Calculated properties

GGA-PBEsol predicts that CuTa2Te4 (space group P21/m) (face: (0 0 1)) has a γ_(001) for the most stable termination of 0.17 J m-2 and a (001) work function for the energetically most favorable termination of 4.96 eV.
r2SCAN meta-GGA predicts that B2 ScPt (space group Pm-3m) has a volume per atom of 18 A^3/atom. When it is measured, the volume is 17.45 Å³/atom (diffraction).